At the r2SCAN level, Zn2TiON2 (Cmc21) shows a volume of 12.1 Å^3/atom. At the PBE0 level, Mn5O8 (C2/m, No. 12) shows a volume of 10.4 Å^3/atom. When it is measured, the volume is 10.42 Å³/atom (diffraction). According to r²SCAN+rVV10, BiIn2As (I-42d, No. 122) has a volume of 32.6 Å^3/atom. At the r2SCAN level, VY6O12 (R-3, No. 148) shows a volume of 13.1 Å^3/atom. According to r2SCAN, AgCuHgSiS4 (I-4) has a volume of 20.7 Å^3/atom. At the r2SCAN level, dithallium tritelluride (Tl2Te3) (C2/c, No. 15) shows a volume of 34.8 Å^3/atom. In experiments on Tl2Te3 (Cc), the volume is 32.91 Å³/atom (diffraction). At the r²SCAN+rVV10 level, B1 terbium monotelluride shows a volume of 29.0 Å^3/atom. Measurements on TbTe (Fm-3m) find a volume of 28.89 Å³/atom (diffraction). According to r2SCAN, Sn2MnHo (Pbam, No. 55) has a volume of 22.8 Å^3/atom. According to PBEsol, Ni3MgSi2 (P63/mmc, No. 194) has a volume of 12.2 Å^3/atom. According to r2SCAN, Ca4Al6O13 (I-43m) has a volume of 14.8 Å^3/atom. In the lab, Ca4Al6O13 (I-43m) shows a volume of 15.12 Å³/atom (diffraction). According to rev-vdW-DF2, SiSe (Cmc21) has a volume of 24.3 Å^3/atom. At the r²SCAN+rVV10 level, Sn3La4 (I-43d, No. 220) shows a volume of 33.6 Å^3/atom. At the r2SCAN level, ordered MgTe0.75Se0.25 (Pmn21, No. 31) shows a volume of 31.8 Å^3/atom. According to HSE06, NiLa4LiO8 (Cmmm, No. 65) has a volume of 12.8 Å^3/atom. According to r²SCAN+rVV10, VAgRb2S4 (Fddd, No. 70) has a volume of 27.4 Å^3/atom. Experimentally, it has a volume of 28.16 Å³/atom (diffraction). According to r2SCAN, Sc6Se5 (C2/m, No. 12) has a volume of 21.3 Å^3/atom. At the rev-vdW-DF2 level, GaHf2Sb3 (P-4m2, No. 115) shows a volume of 22.1 Å^3/atom. At the r2SCAN level, Ni5Mn2Ge (P4/mmm, No. 123) shows a volume of 11.4 Å^3/atom. At the r2SCAN level, Ti4O3N (Pm-3m, No. 221) shows a volume of 9.7 Å^3/atom. According to r2SCAN, VHfGe (I4/mmm, No. 139) has a volume of 16.6 Å^3/atom. At the r2SCAN level, FeScP (Pnma, No. 62) shows a volume of 14.4 Å^3/atom. At the r2SCAN level, kyanite (Al2SiO5) shows a volume of 9.2 Å^3/atom. When it is measured, the volume is 9.14 Å³/atom (diffraction). According to r2SCAN, Zr2Sr3O7 (I4/mmm, No. 139) has a volume of 14.9 Å^3/atom. At the r²SCAN+rVV10 level, β-zinc(II) oxalate shows a volume of 10.1 Å^3/atom.